CoCu2Ba2O2S2 (#139), at 9 GPa by EV93 => density of states within about 0.2 eV of the Fermi level 0.277 states/eV per atom, spin polarisation near the Fermi level -63.11 %, largest spin moment on one atom 1.630 μB [measured: CoCu2Ba2O2S2 (I4/mmm) at ambient pressure: ordered moment = 4.45 μB (for Co, powder neutron diffraction)]
CdSr4S5 (#139) by SevenNet-l3i5+D3(BJ) (machine-learned potential) (remark: without LO-TO splitting) => highest zone-center phonon frequency 320 cm⁻¹
CsBrCl2 (#166) by DFT-r2SCAN => lowest optical phonon at the zone centre (negative if imaginary) 58.27 cm⁻¹, mean electronic relative permittivity 3.159, long-wavelength refractive index (mean over directions) 1.778, birefringence (extraordinary less ordinary index) 0.549
GaBr (#63) by rVV10 => highest zone-centre vibration of the computed cell 292.6 cm⁻¹
InCuSn2 (#123) by DFT-PBEsol => elastic constant C33 62.69 GPa, elastic constant C44 10.40 GPa, Poisson's ratio (Hill average) 0.466
ordered LaAl0.5In0.5O3 (#148) by SevenNet-0 (machine-learned potential) (remark: doubtful: the cell is unstable against strain in DFT) => bulk modulus 148 GPa
HfPd2Ge2 (#139) by DFT-PBEsol => formation energy -0.52 eV per atom
ordered ZrWAl0.75Ga0.25 (#38), on the lattice of Zr4Nb4Al3Ga by DFT-r2SCAN => density of states within about 0.4 eV of the Fermi level 0.511 states/eV per atom
ordered ZnS0.25Se0.25Te0.5 (#156) by DFT (LDA) => mean electron effective mass 0.08 electron masses
Ba2CaZn3O3S3 (R3), -3% biaxial strain in the (0001) plane by MS1 => volume 19.5 Å³ per atom
Cu2MgBa (#160) by DFT-HSE06 => density of states within about 0.2 eV of the Fermi level 0.500 states/eV per atom, mean Fermi velocity 5.496 10⁵ m/s, shear modulus (Hill average) 11.85 GPa, Young's modulus (Hill average) 31.65 GPa, elastic constant C11 61.17 GPa, elastic constant C12 28.02 GPa
Zn5HgS3Se3 (#156) by DD-RSH-CAM => calculated band gap 2.30 eV
cubic In2O3, +2.4% biaxial strain in the (001) plane by DFT (LDA) => calculated smallest direct gap 0.786 eV [measured: unstrained In2O3 (cubic, Ia-3): band gap = 2.8 eV (direct)]
BaCdH2O2F2 (Pm) by SevenNet-0 (machine-learned potential) => volume 14.8 Å³ per atom
NbTaCr (Imma) by DFT-PBEsol => elastic Debye temperature 348.7 K
CoPtO2 delafossite, +3% biaxial strain in the (10-10) plane by DFT-HSE06 => density of states within about 0.2 eV of the Fermi level 0.068 states/eV per atom, energy relative to the unstrained cell 32.09 meV/atom, mean in-plane stress, positive in tension 16.35 GPa